Computed values

crystal & space group & case & functional & computed band gap [eV] & experiment \\
\hline
orthorhombic HfTaN & Pmn2$_1$, no. 31 & on the lattice of HfZrN & r2SCAN meta-GGA & 0.00 & - \\
SrCaCu2Si2 & P4mm & on the lattice of SrCaIr2Si2 & HSE06 hybrid DFT & 0.00 & - \\
MgRh5 & R32 & -2.4% biaxial strain in the (0001) plane & HSE06 hybrid DFT & 0.00 & - \\
tetragonal ordered Mg$_{0.5}$Hg$_{0.5}$SiAs$_2$ & I-4, no. 82 & - & MN12-SX & 1.55 & - \\
hexagonal Ta$_4$Cr$_3$ & P6/mmm, no. 191 & +3.6% uniaxial strain along [0001], other dimensions held & DFT-LDA & 0.00 & - \\
Cs2AgBiBr6 & Fm-3m & - & HSE06 hybrid DFT & 2.24 & band gap 2.3 eV (indirect) \\
monoclinic ZrSnO$_4$ & P2$_1$/c, no. 14 & - & HSE06 hybrid DFT & 4.36 & - \\
cubic Ni$_3$In & Pm-3m, no. 221 & -2.4% uniaxial strain along [001] & DFT-LDA & 0.00 & unstrained Ni3In (P63/mmc): band gap 0 eV (a metal, no gap) \\
cubic BN & - & +0.5% biaxial strain in the (111) plane & DD-RSH-CAM & 6.64 & unstrained BN (cubic, F-43m): band gap 6.0 eV \\
monoclinic ordered GeS$_{0.5}$Se$_{1.5}$ & Cm, no. 8 & -2.4% biaxial strain in the (001) plane & MVS & 1.74 & - \\
V4CuRe3As4 & I4mm & - & HSEsol & 0.00 & - \\
cubic Rb$_3$PSe$_4$ & I-43m, no. 217 & on the lattice of Rb3SbSe4 & evGW0@PBEsol & 3.69 & - \\
Hf2HgI2Br2 & C2/m & - & DFT-LDA & 0.54 & - \\
TaMoAsP & Imm2 & on the lattice of TaNbAsP & HISS & 0.00 & - \\
tetragonal CsRbCaH$_4$ & I4mm, no. 107 & +1.5% shear strain between [100] and [001] & HSE06 hybrid DFT & 4.17 & - \\
tetragonal NaGaSiO$_4$ & I-4, no. 82 & - & DD-r2SCANH & 8.28 & - \\